1. tetragonal BaFe$_2$P$_2$ (I4/mmm), at 10 GPa: rev-vdW-DF2 volume 16.4 Å³ per atom [experiment: BaFe2P2 (I4/mmm) at ambient pressure: volume = 18.35 Å³/atom (diffraction)]